When SrTiO3 in P63/mmc (+1.2% biaxial strain in the (0001) plane) is calculated with PBE0, the computed band-gap energy is 4.03 eV. Measurements on unstrained SrTiO3 (cubic perovskite) find a band gap of 3.25 eV (indirect). We ran HSE06@PBE on GaAl5P5As in Cm and found that its computed band-gap energy is 2.20 eV. We ran HSE on AgGaSSe in P3m1 (at the lattice parameters of InGaSSe) and found that its computed band-gap energy is 0.00 eV. In experiments on AgGaSSe (alloy, I-42d), the band gap is 2.33 eV (nanostructure, UV-vis absorption edge extrapolation). When Ca3PSb in Pmm2 is calculated with HSE (remark: doubtful: the step to a band edge, which was taken from another method's bands, may not hold here), the computed band-gap energy is 0.85 eV. We ran SCAN on cubic barium stannate in Pm-3m and found that its computed band-gap energy is 1.46 eV. As measured, it has a band gap of 2.95 eV (cubic perovskite, single crystal, optical transmission). We ran DFT-LDA on Sc2InN3 in Immm and found that its computed band-gap energy is 1.06 eV. We ran GGA-PBEsol on CoCu2Pd3Sn6 in P-3m1 (at the lattice parameters of CoAu3Cu2Sn6) and found that its computed band-gap energy is 0.00 eV. We ran DFT-LDA on NbS8Ti2V in Pmmm (applied [010]–[100] shear of +4.5%) and found that its computed band-gap energy is 0.00 eV. We ran r2SCAN+SOC on O6TeW in P4/mmm and found that its computed band-gap energy is 0.23 eV. When zincblende hafnium carbide (+3% strain along the [001] axis, no transverse cell relaxation) is calculated with GGA-PBEsol, the computed band-gap energy is 0.26 eV. We ran GGA-PBEsol on HZO in P21 and found that its computed band-gap energy is 3.68 eV. When Na6GeS in P-6m2 is calculated with GGA-PBEsol, the computed band-gap energy is 0.00 eV. We ran DFT-LDA on tin monoxide in Pmn21 (uniaxial [001] strain of +0.5%) and found that its computed band-gap energy is 1.25 eV. Measurements on unstrained SnO (P4/nmm) find a band gap of 0.7 eV. When rhombohedral bismuth ferrite in R3c is calculated with HSE, the computed band-gap energy is 3.39 eV. We ran RPBE on ε-iron (applied [1-100]–[11-20] shear of +1.12%) and found that its computed band-gap energy is 0.00 eV. Experiment gives unstrained Fe (Im-3m) a band gap of 0 eV (a metal, no gap). When scandium niobate in Cmmm (applied [100]–[001] shear of +2.4%) is calculated with SCAN, the computed band-gap energy is 2.54 eV. Measurements on ScNbO4 (P2/c) find an optical gap of 4.8 eV (from a fit with excitons, not a Tauc plot, at room temperature, by diffuse reflectance, on a powder). We ran TPSS on NiSi in Pmmn (-1.5% uniaxial strain along [100]) and found that its computed band-gap energy is 0.00 eV. In the lab, unstrained NiSi (Pnma) shows a band gap of 0 eV (metallic, no gap). We ran GGA-PBE on PdSb2Sn in R3m (applied [11-20]–[1-100] shear of +2.25%) and found that its computed band-gap energy is 0.00 eV. We ran GW (G0W0 from PBE) on AlGaO6Sc2 in R3 and found that its computed band-gap energy is 6.82 eV. We ran DFT-LDA on wurtzite GaAs in P63mc and found that its computed band-gap energy is 0.50 eV. When GaAs (sphalerite, F-43m) is measured, the band gap is 1.43 eV (at Γ). When GaGeLi in P63mc (+2% biaxial strain in (0001), no Poisson relaxation) is calculated with rSCAN, the computed band-gap energy is 0.00 eV. We ran DFT-LDA on Cu2InO4Sc in P-3m1 (-1% biaxial strain parallel to (0001)) and found that its computed band-gap energy is 0.90 eV. We ran r²SCAN on MgCdZnO3 in P3m1 (-2% biaxial strain in the (11-20) plane) and found that its computed band-gap energy is 1.73 eV. When S4Se2Zr3 in P-1 (at the lattice parameters of Sn3Se2S4) is calculated with HSE06@PBE, the computed band-gap energy is 1.68 eV.